Calculated properties

Q: What does LDA give for a neutral Zr monovacancy (V(Zr)) in GeSbZr [P4/nmm, tetragonal] (24-atom supercell, elemental reference states)?
A: The defect formation energy is 4.18 eV.

Q: What does r²SCAN give for Ag substituting for Hg in Cu2HgBr4 [I-42m] (1 in 5)?
A: The substitution energy is -0.06 eV.

Task: estimate the PET-MAD-S 1.6 (machine-learned potential) result for Pt3Sc2Si2 (010) [Pbam, orthorhombic] (8.7 Å thick film).
Answer: surface energy 1.87 J/m2

Q: What does PET-OMAD-S+D3(BJ) (machine-learned potential) give for Cl substituting for Te (6-fold site) in rhombohedral Sb2Te3 [R-3m] (1 in 21)?
A: The substitution energy is -0.63 eV.

Q: What does r2SCAN+rVV10 give for NbNiO4 (010) [P2/c, monoclinic] (10.9 Å thick film)?
A: The largest spin moment on one atom is 1.575 μB.

Task: estimate the GGA-PBE result for the (010) surface of C54 TiGe2 [Fddd] (10.7 Å film).
Answer: work function 4.64 eV

Task: estimate the HSE06@PBE result for AsBeLi (100) [P4/nmm, tetragonal] (11.3 Å thick film).
Answer: electron affinity 2.68 eV

Task: estimate the PET-OMAD-S (machine-learned potential) result for C2Hf5N3 (100) [R-3m, rhombohedral] (11.2 Å thick film).
Answer: surface energy 3.68 J/m2

Task: estimate the GGA-PBE result for the (010) surface of Ta2AsP [Imm2] (6.8 Å film).
Answer: mean distance to the nearest neighbour 2.525 Å, distance between the film's outermost nuclei 5.673 Å and shortest distance between two atoms 2.484 Å

Q: What does GGA-PBEsol give for Al2Ga3P5 (11-20) [R3m, rhombohedral] (7.7 Å thick film)?
A: The electron affinity is 4.36 eV.

Q: What does GGA-PBEsol give for a neutral As monovacancy (V(As)) in Al2AsSb [P-4m2, tetragonal] (32-atom supercell, elemental reference states)?
A: The defect formation energy is 3.59 eV.

Task: estimate the GGA-PBE result for Mg2SSe (11-20) [R3m, rhombohedral] (4.1 Å thick film).
Answer: ionization energy 6.49 eV

Task: estimate the r²SCAN result for CsLuS2 (11-20) [R-3m, rhombohedral] (4.0 Å thick film).
Answer: surface energy 0.38 J/m2

Q: What does r2SCAN+D4 give for a neutral Se self-interstitial (Se(i)) in Sb4SeTe5 [P1, triclinic] (30-atom supercell, elemental reference states) (remark: doubtful: it includes the strain energy of another functional's geometry)?
A: The defect formation energy is 1.69 eV.

Q: What does rSCAN give for elemental gallium (001) [Cmce, orthorhombic] (6.7 Å thick film) (remark: doubtful)?
A: The density of states within about 0.2 eV of the Fermi level is 0.340 states/eV per atom.

Task: estimate the GGA-PBE result for the (010) surface of In3Ga2P3As2 [Cm] (4.1 Å film).
Answer: mean distance to the nearest neighbour 2.413 Å, distance between the film's outermost nuclei 2.983 Å and shortest distance between two atoms 2.311 Å

Measurements on LiZnPS4 (I-4) find a band gap of 3.38 eV (powder, optical gap).
Task: estimate the GGA-PBEsol result for LiZnPS4 [I-4].
Answer: calculated widest gap near the Fermi level 2.562 eV and calculated gap between filled and empty levels 2.562 eV

Task: estimate the PBE+D3(BJ) result for beta-quartz beryllium difluoride.
Answer: calculated smallest direct gap 8.254 eV

Q: What does r²SCAN give for AlInN5Sc3 [Imm2, orthorhombic] (remark: doubtful: it includes the strain energy of another functional's geometry)?
A: The energy of mixing from Sc3In2N5 and Sc3Al2N5 in the Immm structure is 40.02 meV/atom.

Q: What does GLLB-SC give for Ge4S2SeTe [Pm, monoclinic] (remark: doubtful)?
A: The mean electron mass is 0.27 m_e.

As measured, ZnSe (F-43m) has an ionisation energy of 6.76 eV.
Q: What does r²SCAN give for the (10-10) surface of 4H-ZnSe [P63mc] (3.5 Å film)?
A: The ionization energy is 6.00 eV.

Task: estimate the GGA-PBEsol result for Cu substituting for Zn (site 7 of 7) in MgZn7O8 [Pm] (14.3% Cu).
Answer: net spin moment of the cell 1 μB and largest spin moment on one atom 0.586 μB

Experimentally, Y2O3 (Ia-3) has a volume of 14.91 Å³/atom (diffraction).
Task: estimate the MACE-MPA-0 (machine-learned potential) result for yttrium sesquioxide [R-3c, rhombohedral].
Answer: volume 14.9 Å³/atom

Task: estimate the LDA result for BiGa2In2P3 (010) [Cm, monoclinic] (8.2 Å thick film).
Answer: ionization energy 4.96 eV

Task: estimate the GGA-PBEsol result for the (101) face of tetrataenite (FeNi) (10.1 Å thick film).
Answer: mean distance to the nearest neighbour 2.445 Å, distance between the film's outermost nuclei 8.045 Å and shortest distance between two atoms 2.434 Å

Task: estimate the r2SCAN+rVV10 result for zinc-blende boron antimonide (110) (9.3 Å thick film) (remark: doubtful: it includes the strain energy of another functional's geometry).
Answer: surface energy 1.48 J/m2

Q: What does GGA-PBEsol give for Hf2O8VW [C222, orthorhombic]?
A: The density of states within about 0.4 eV of the Fermi level is 0.454 states/eV per atom, the spin polarisation near the Fermi level is 76.09 % and the largest spin moment on one atom is 1.990 μB.

Q: What does LDA give for B1 yttrium(III) nitride (110) (8.6 Å thick film) (remark: doubtful: it includes the strain energy of another functional's geometry)?
A: The surface energy is 2.69 J/m2.

Task: estimate the PET-OMat-S (machine-learned potential) result for LiBiS2 [R-3m].
Answer: volume 21.7 Å³/atom

Q: What does PET-OMAD-S+D3(BJ) (machine-learned potential) give for a Pb atom occupying a Sb lattice site (Pb(Sb)) (site 3 of 5) in BiSb5Te6 [P3m1, trigonal] (sublattice concentration 1/15)?
A: The substitution energy is -0.40 eV.

Task: estimate the LDA result for AsGaInN (11-20) [P3m1, trigonal] (7.4 Å thick film).
Answer: ionization energy 4.87 eV

Task: estimate the GGA-PBEsol result for MoN2Ta [P-3m1, trigonal].
Answer: density of states within about 0.2 eV of the Fermi level 0.383 states/eV per atom and mean Fermi velocity 6.307 10⁵ m/s